DFT results

LiCaGaP$_2$ (C2/m) / HSE06 / calculated smallest valence-to-conduction band separation at the same k-point: 1.79 eV / calculated SOC-corrected band gap: 1.60 eV
Ra$_2$CuAmO$_6$ (I4/mmm) / HSE06 / calculated smallest valence-to-conduction band separation at the same k-point: 1.80 eV
CaHf2N3 (Immm) / r²SCAN / interband ε$_2$ at 3 eV: 4.5 / interband ε$_2$ at 5 eV: 6.0
CdV$_2$O$_4$ (I4$_1$/a) / HSE06 / size of the largest magnetic moment inside any vanadium atomic sphere: 1.55 μB [observed: CdV2O4 (I41/amd): ordered moment 1.19 μB (powder, for V)]
YNiAl (Pbcm) / r²SCAN / interband ε$_2$ at 0.5 eV: 81 / interband ε$_2$ at 0.75 eV: 51 / interband ε$_2$ at 1 eV: 34 / interband ε$_2$ at 1.25 eV: 28 / interband ε$_2$ at 1.5 eV: 21 / interband ε$_2$ at 2 eV: 17
Ag$_2$HfTi$_2$S$_6$ (P$\bar{3}$1m) / r2SCAN shifted to the HSE06 gap / calculated absorption onset relative to the band gap: 0.04 eV / optical absorption edge at 10 μm⁻¹ (direct transitions only): 0.82 eV / direct contribution to the absorption coefficient at 589 nm: 10 per μm / ideal solar cell efficiency for a 0.5 μm thick absorber with direct absorption only: 23.6 %
Sr$_3$MgGe$_2$O$_8$ (P$\bar{3}$m1) / r²SCAN / average Bader volume of Sr: 16.7 Å³ / average Bader volume of Mg: 4.5 Å³ / average Bader volume of Ge: 7.5 Å³ / average Bader volume of O: 15.0 Å³
Rb2LiAlAs2 (Ibam) / r2SCAN+rVV10 shifted to the HSE06 gap / a-axis refractive index at 589 nm: 2.82 / index of refraction for b-polarized light (589 nm): 2.75 / refractive index along the c axis at 589 nm: 2.92
ScPtZn$_2$ (Fm$\bar{3}$m) / r²SCAN / lightness (L*): 79 / a* value: -4 / CIELAB b*: 14 / metric chroma C*$_{ab}$: 15
Ba2LaRhO6 (C2/m) / r²SCAN / Rh 4d orbital occupancy per atom: 6.6 / Rh 4d-band center vs. E$_F$ (occupied states): -4.32 eV / O 2p orbital occupancy per atom: 4.9 / O 2p-band center vs. E$_F$ (occupied states): -2.66 eV
HfTaSe$_4$ (P2/m) / r2SCAN+rVV10 / Ta NQCC (absolute value): 1067 MHz / highest Ta NQR frequency: 226 MHz
TlFe$_3$Te$_3$ (P2$_1$/m) / r²SCAN / average Bader volume of Tl: 30.4 Å³ / average Bader volume of Fe: 12.1 Å³ / average Bader volume of Te: 34.5 Å³
RaInP (Pnma) / r2SCAN+rVV10 / ρλ along the worst axis: 947 ×10⁻¹⁶ Ω m²
BaSrZnSe3 (Pnma) / r2SCAN+rVV10 / conduction-band effective mass along b: 0.22 m_0 / a-axis electron effective mass: 0.51 m_0 / electron effective mass m$_e$* along the c direction: 1.3 m_0
Ba2PtPuO6 (C2/m) / r²SCAN / total magnetic moment per atom: 0.20 μB/atom
CoIr$_5$Al$_4$ (P4/mmm) / r²SCAN / minimum iridium–aluminum bond distance d$_{min}$: 2.54 Å / minimum cobalt–iridium bond distance d$_{min}$: 2.60 Å